Crystal	Space group	System	Functional	Remark	Result	experiment
ZrSiO4	Pmc21	-	MACE-MPA-0+D3(BJ) (machine-learned potential)	-	volume 17.6 Å³ per atom	ZrSiO4 (I41/amd): volume 10.94 Å³/atom (diffraction)
F6 Pt1 Zn1	R-3m, No. 166	-	GGA-PBEsol	-	formation energy -1.61 eV per atom	-
perovskite BaSnO3	-	-	GGA-PBE	-	shear modulus (Hill average) 89.03 GPa; Young's modulus (Hill average) 219.3 GPa; elastic constant C11 252.3 GPa; elastic constant C12 78.17 GPa; elastic constant C44 90.36 GPa	shear modulus 99.9 GPa (ceramic, 298 K, 95% dense), Young's modulus 244 GPa (ceramic, 298 K, 95% dense)
ZrGeO4	R-3m	-	SCAN	-	electron effective mass 0.72 electron masses	-
ordered InTe0.25Se0.375S0.375	Pm, No. 6	+1% isotropic strain within the (001) plane	PBEsol+D3(BJ)	-	calculated band gap 0.22 eV	-
ordered AlP0.5Sb0.5	P-4m2, No. 115	under +3.6% shear between [110] and [001]	PBE+D3(BJ)	without LO-TO splitting	highest zone-center phonon 395 cm⁻¹	-
Ba3 O9 Sn2 Zr1	P-3m1, No. 164	-	SevenNet-l3i5 (machine-learned potential)	without LO-TO splitting	highest zone-center phonon 742 cm⁻¹	-
Nb1 O1 S1	Cmmm, No. 65	-	GGA-PBEsol	-	lattice constant a 6.710 Å; lattice constant b 8.546 Å; lattice constant c 3.172 Å; density 5.148 g/cm³; mean distance to the nearest neighbour 2.171 Å	-
AlInGa6Sb6As2	Imm2	-0.8% uniaxial strain along [010]	GGA-PBE	-	volume 29.2 Å³ per atom	-
Ba1 La2 Mn1 O5	I4/mcm, No. 140	-	PBE+U	-	largest spin moment on one atom 4.450 μB	-
ordered NaLiTe0.5Se0.5	R3m, No. 160	-	DFT-LDA	without LO-TO splitting	highest zone-center phonon 296 cm⁻¹	-
ordered Hg0.5Zn0.5Te	P-4m2, No. 115	uniaxial strain ε = -4.5% along [001]	GGA-PBE	-	mean transverse strain 1.759 %	-